Compound & System & Theory & Volume [Å³/atom] & experiment \\
\hline
beta-SiC & +2% [001] uniaxial strain & Tersoff (force field) & 10.2 & unstrained SiC (F-43m): volume = 10.35 Å³/atom (diffraction) \\